Simulation summary

r2SCAN meta-GGA gives W2Re (P-3m1) a total magnetic moment per atom of 0.00 Bohr magnetons per atom.
r²SCAN, of the electrons alone, at long wavelengths gives K3Sc2V3O12 (C2/c) a n of 1.858 and a Δn of 0.058.
DFT (PBEsol) predicts that Th2O2Te3 (P4mm) has a computed bandgap energy of 0.00 eV.
r2SCAN meta-GGA predicts that Tc2Os7C (P-6m2) has a 58.4 nm reflectivity calculated with time-dependent DFT of 41.9 %, a 30.4 nm reflectivity calculated with time-dependent DFT of 1.16 %, a TD-DFT optical penetration depth δp at λ = 58.4 nm of 3.6 nm and a TD-DFT optical penetration depth δp at λ = 30.4 nm of 20.0 nm.
HSE06 hybrid DFT predicts that KIn(SO4)2 (R-3) has a computed bandgap energy of 6.24 eV.
r2SCAN meta-GGA gives Y3ZnC (Cmcm) a largest atom-resolved magnetic moment of 0.12 μ_B, a net magnetization of 0.08 T and a magnitude of the spin polarization at the Fermi level of 16 %.
r2SCAN meta-GGA predicts that Cs2LiAlF6 (Fm-3m) has an electronic dielectric constant of 2.26, a frequency of the softest optical mode at the Brillouin-zone center of -97 1/cm and a highest zone-centre vibrational frequency including the LO shift of 584 1/cm.
r²SCAN+rVV10 predicts that CaBiO2Br (I4mm) has a ρ of 6.22 g/cc, a signed distance to the hull of all other phases (positive above) of 6 meV per atom and an E_coh per atom of 4.55 eV/atom.
HSE06 hybrid DFT predicts that ZrB2O4F2 (Fmm2) has an ε(0) of 7.1.
r²SCAN+rVV10 predicts that MgBeGeSe4 (I-4) has an E_f of -0.78 eV/atom.
r2SCAN meta-GGA predicts that HfZrO4 (P-1) has a total magnetic moment per atom of 0.00 Bohr magnetons per atom.
r2SCAN meta-GGA gives Ra2CuCd (R3m) a mean atomic volume of 44.0 Å³/atom.
r²SCAN+rVV10 predicts that La2PBr2 (P-3m1) has a ρ of 4.95 g/cc, a signed distance to the hull of all other phases (positive above) of -16 meV per atom, an E_coh per atom of 5.07 eV/atom and a Fermi-level density of states of 0.33 per eV per atom.
an optimally tuned hybrid with spin-orbit coupling predicts that Rb2NaScI6 (Fm-3m) has a computed bandgap energy of 4.76 eV.
When ZrBe2 (P6/mmm) is measured, the density is 4.429 g/cm³ (X-ray density). r2SCAN meta-GGA gives ZrBe2 (P63/mmc) a ρ of 4.43 g/cc, an E_coh per atom of 4.62 eV/atom and a Fermi-level density of states of 0.254 per eV per atom.
r²SCAN, of the electrons alone, at long wavelengths predicts that Ra2YSbO6 (Fm-3m) has a n of 2.010 and a Δn of 0.000.
DFT (PBEsol) predicts that CsCd2Sb2 (I4/mmm) has a phonon contribution to the resistivity at T = 300 K along the best-conducting axis of 42.96 uOhm cm, an electrical resistivity anisotropy ratio (max/min) of 8.00, a resistivity due to phonon scattering at 77 K, calculated with Ziman's formula of 14.42 uOhm cm, a phonon-limited TCR at 300 K of 0.34 % per K, a Drude relaxation time at 300 K of 8.2 fs and a DFT-PBEsol intraband plasma frequency of 3.14 eV.
r²SCAN+rVV10 gives BeGe2F6 (C2) a mean atomic volume of 14.1 Å³/atom.
DFT (PBEsol) predicts that CaBeSi (P4/nmm) has a line resistivity at 8 nm linewidth and 300 K (square cross-section) of 84.5 uOhm cm.
HSE06 hybrid DFT predicts that TlAsO3 (R-3) has a total magnetic moment per atom of 0.00 Bohr magnetons per atom.
r²SCAN, from the optical spectrum predicts that BaCdSnAs (P4/nmm) (wavelength: 1550, thickness: 10) has a Drude plasma energy ħω_p of 4.28 eV.
a learned potential, Reuss's bound at 300 K, on a structure that the potential relaxed and DFT didn't predicts that Ni5Ga3 (Cmmm) has a Reuss bulk modulus at 300 K from a machine-learning interatomic potential of 160 GPa.
r2SCAN meta-GGA gives skutterudite rhodium triphosphide an E_f of -0.67 eV/atom.
the Bethe-Salpeter equation (on r²SCAN's bands) gives Ba2MgMoN4 (P3121) (gap: HSE06) a lowest singlet exciton binding energy from the Bethe–Salpeter equation of 0.485 eV, a first bright exciton energy above S1 of 0.000 meV, an offset above S1 of the lowest singlet exciton that is not optically dark of 0.000 meV, a total oscillator strength of the first bright excitonic transition of 0.12 per nm³, a first bright exciton's oscillator strength in its most strongly absorbed polarisation of 0.4 per nm³ and an exciton singlet–triplet splitting of 202.5 meV.
r²SCAN+rVV10 predicts that Zr2RhIrBi2 (I-42d) has an electron effective mass of 0.36 m_e.
r2SCAN meta-GGA predicts that K3AgCl4 (R3m) has a total magnetic moment per atom of 0.00 Bohr magnetons per atom.
r2SCAN meta-GGA gives InGaSe2S (Cc) an E_f of -0.71 eV/atom.
r²SCAN+rVV10 predicts that LuYS3 (Imm2) has an E_f of -2.36 eV/atom.
HSE06 hybrid DFT gives K3TlCl4 (Pm-3m) a computed minimum vertical gap between the valence and conduction bands of 4.03 eV.
r²SCAN+D4 predicts that Ga2IBr (Amm2) has a m*_DOS,e of 0.51 m_e, a minimum energy separation to the next conduction band for states near the CBM of 0.85 eV, an effective electron mass mn* in the direction of lowest mass of 0.22 m_e, a m*e along the heaviest axis of 0.59 m_e, a CB to CB+1 separation ΔE at the CBM k-point of 1.04 eV and a valence-band DOS effective mass of 1.04 m_e.
When ZnMoO4 (P2/c) is measured, the highest zone-centre phonon is 878 cm⁻¹ (powder, FT-Raman). r²SCAN+D4 predicts that zinc molybdate (P2/c) (remark: without LO-TO splitting) has an ω_max(Γ) of 884 1/cm.
r²SCAN, of the electrons alone, at long wavelengths gives CsNaLi3Cl5 (Amm2) a n of 1.574 and a Δn of 0.032.